Simulation summary

LaPdTl (space group #157)
functional: r2SCAN meta-GGA
near-Fermi-level density of states (DOS, window half-width ≈ 0.4 eV): 0.612 states/eV per atom

LaScAl4 (space group C2/m), neutral Sc-on-La antisite, 36-atom cell
functional: HSE03+SOC
near-Fermi-level density of states (DOS, window half-width ≈ 0.4 eV): 0.491 states/eV per atom

As4GeSnZn2 (space group #82), (100) face, 8.6 Å film
functional: r2SCAN meta-GGA
surface formation energy: 0.91 J/m^2

Se4Te2Zr3 (space group #12), freestanding sheet, 2 layers
functional: r2SCAN meta-GGA
remark: doubtful: the gap is so narrow that the bands may be crossed or inverted
calculated direct band gap: 0.370 eV

α-cristobalite GeO2 (space group #92)
functional: r2SCAN+rVV10
volume: 14.0 Å³/atom
expt.: GeO2 (P42/mnm): volume 9.22 Å³/atom (diffraction)

In4GaBAs6 (space group P1), Si substituting for B, 1 in 4
functional: r2SCAN meta-GGA
remark: doubtful
ΔE_sub: -1.40 eV

Se4VZr (space group #4), (001) face, 13.1 Å film
functional: HSE06 hybrid DFT
workfunction: 5.01 eV

IO6RhSr (space group #149)
functional: DFT (PBEsol)
wavenumber of the lowest-lying optical phonon at the Brillouin zone centre (negative if imaginary): 126.0 cm^-1

Al3As5B2 (space group #160), (11-20) face, 3.7 Å film
functional: DFT (PBEsol)
surface formation energy: 0.51 J/m^2

orthorhombic S2Si, bismuth on the sulfur site (Bi_S), 1 in 32
functional: rVV10
calculated E_gap (HOMO-LUMO): 0.480 eV

MgCu2SnSe4 (space group Pmn21), Zn substituting for Cu, 1 in 8
functional: r2SCAN meta-GGA
ΔE_sub: -0.16 eV

RbRuF6, (11-20) film, about 8 Å thick, with Cl for the outermost F
functional: HISS
largest single-site spin moment (m_max): 1.944 μB